{"compound": "Cd₃STe₂", "space_group": "No. 156", "method": "DFT (PBEsol)", "G_Hill [GPa]": 14.64, "aggregate Young's modulus Y (VRH) [GPa]": 39.69, "elastic stiffness c11 [GPa]": 69.02, "elastic stiffness c12 [GPa]": 34.83, "elastic stiffness c13 [GPa]": 31.99, "elastic stiffness c33 [GPa]": 75.76}
{"compound": "TlPbI₃", "space_group": "No. 221", "method": "PET-OMAD-S (machine-learned potential)", "G_Hill [GPa]": 4.89, "aggregate Young's modulus Y (VRH) [GPa]": 13.53, "elastic stiffness c11 [GPa]": 49.52, "elastic stiffness c12 [GPa]": 4.57, "elastic stiffness c44 [GPa]": 0.35, "Poisson's ratio νH in the Hill approximation": 0.385}
{"compound": "In₆P₂NAs₃", "space_group": "No. 157", "method": "DFT (PBE)", "remark": "doubtful", "G_Hill [GPa]": 26.36, "aggregate Young's modulus Y (VRH) [GPa]": 68.78, "elastic stiffness c11 [GPa]": 94.23, "elastic stiffness c12 [GPa]": 46.74, "elastic stiffness c13 [GPa]": 32.13, "elastic stiffness c33 [GPa]": 117.9}
{"compound": "Au₁₀InBi", "space_group": "No. 5", "method": "PET-OMat-S (machine-learned potential)", "G_Hill [GPa]": 15.01, "aggregate Young's modulus Y (VRH) [GPa]": 43.07}
{"compound": "LuTaO₄", "space_group": "No. 4", "method": "DFT (PBE)", "G_Hill [GPa]": 85.28, "aggregate Young's modulus Y (VRH) [GPa]": 219.4, "Poisson's ratio νH in the Hill approximation": 0.286, "polycrystalline longitudinal sound velocity [km s⁻¹]": 5.412, "isotropic aggregate VS [km s⁻¹]": 2.960}
{"compound": "ZrCr₄N₅", "space_group": "No. 139", "method": "PET-OMat-S (machine-learned potential)", "G_Hill [GPa]": 125.5, "aggregate Young's modulus Y (VRH) [GPa]": 306.3, "elastic stiffness c11 [GPa]": 365.3, "elastic stiffness c12 [GPa]": 105.2, "elastic stiffness c13 [GPa]": 72.20, "elastic stiffness c33 [GPa]": 415.5}
{"compound": "HfVCo2Si2", "space_group": "Pmc21", "method": "SevenNet-0 (machine-learned potential)", "G_Hill [GPa]": 57.99, "aggregate Young's modulus Y (VRH) [GPa]": 159.2}
{"compound": "Rb4PtPd", "space_group": "R-3m", "system": "on the lattice of K4PtPd", "method": "PET-OMat-S (machine-learned potential)", "G_Hill [GPa]": 4.26, "aggregate Young's modulus Y (VRH) [GPa]": 11.87, "elastic stiffness c11 [GPa]": 23.05, "elastic stiffness c12 [GPa]": 15.41, "elastic stiffness c13 [GPa]": 16.62, "elastic stiffness c33 [GPa]": 23.30}
{"compound": "HfTi2TaSi4", "space_group": "Pmmm", "method": "PET-OMAD-S (machine-learned potential)", "G_Hill [GPa]": 34.33, "aggregate Young's modulus Y (VRH) [GPa]": 95.28, "Poisson's ratio νH in the Hill approximation": 0.388, "polycrystalline longitudinal sound velocity [km s⁻¹]": 4.929, "isotropic aggregate VS [km s⁻¹]": 2.111, "Debye temperature ΘD from the average sound velocity [K]": 286.1}
{"compound": "wurtzite ZnO", "space_group": "P63mc", "method": "PBE+D3(BJ)", "G_Hill [GPa]": 39.42, "aggregate Young's modulus Y (VRH) [GPa]": 107.7, "elastic stiffness c11 [GPa]": 188.3, "elastic stiffness c12 [GPa]": 114.7, "elastic stiffness c13 [GPa]": 94.14, "measured": "shear modulus 47 GPa, Young's modulus 124 GPa (298 K), C11 206 GPa (wurtzite, 298 K), C12 121 GPa (wurtzite), C13 105 GPa (wurtzite)"}
{"compound": "InTe", "space_group": "Pnnm", "method": "MACE-MPA-0 (machine-learned potential)", "G_Hill [GPa]": 10.03, "aggregate Young's modulus Y (VRH) [GPa]": 25.57, "Poisson's ratio νH in the Hill approximation": 0.275, "polycrystalline longitudinal sound velocity [km s⁻¹]": 2.332, "isotropic aggregate VS [km s⁻¹]": 1.300, "Debye temperature ΘD from the average sound velocity [K]": 133.1, "measured": "InTe (I4/mcm): Debye temperature 169 K (single crystal, calorimetric, T^3 term of the specific heat)"}
{"compound": "Sr₂ZrTiO₆", "space_group": "No. 127", "method": "rigid-ion Morse (force field)", "G_Hill [GPa]": 97.42, "aggregate Young's modulus Y (VRH) [GPa]": 243.8, "max. Γ phonon freq. (computed cell) [cm-1]": 948.9, "energy relative to the ordered I4/m structure [meV atom⁻¹]": 9.460, "Poisson's ratio νH in the Hill approximation": 0.252, "polycrystalline longitudinal sound velocity [km s⁻¹]": 7.515}